Computed values

| crystal | space group | system | method | remark | result | experiment |
|---|---|---|---|---|---|---|
| lithium gallium niobium oxide Li3Ga3NbO8 | R-3m | - | r2SCAN meta-GGA | doubtful | density of electronic states g(E) within roughly 0.4 eV on either side of the Fermi level 0.253 states/eV per atom | - |
| Ga3In3PAs5 | Pmm2 | uniaxially strained by -0.75% along [001] | DFT (PBEsol) | - | calculated energy gap 0.00 eV | - |
| yttrium bismuth vanadium oxide YBiV2O8 | I-4m2 | biaxially strained by +3% in the (110) plane | HSE06 hybrid DFT | - | calculated energy gap 3.97 eV | unstrained Bi0.5Y0.5VO4 (alloy, I41/amd): band gap = 2.7 eV (diffuse reflectance onset) |
| barium zirconium titanium oxide Ba2ZrTiO6 | P4/mmm | uniaxially strained by -1% along [001] | HSE06 hybrid DFT | - | calculated energy gap 3.71 eV | unstrained Ba2ZrTiO6 (alloy, Pm-3m): band gap = 3.3 eV (diffuse reflectance) |
| KLiBi2O6 | R3 | - | DFT (PBEsol) | - | atomic volume 13.7 A^3/atom | - |
| SiGe | P-6m2 | -2% uniaxial strain along [11-20] | DFT (PBEsol) | - | lowest optical-branch frequency at the BZ center (negative for an imaginary mode) 67.39 cm^-1 | - |
| Se | P3221 | - | r2SCAN+D3(BJ) | doubtful | direction-averaged hole mass mh (harmonic mean) 1.549 m_0 | Se (trigonal, P3121): hole mass = 1.4 m_e (density-of-states) |
| Ti3VS8 | P2/m | - | PBE+D3(BJ) | - | average distance from the Ti site to its 6 nearest neighbors 2.402 Å | - |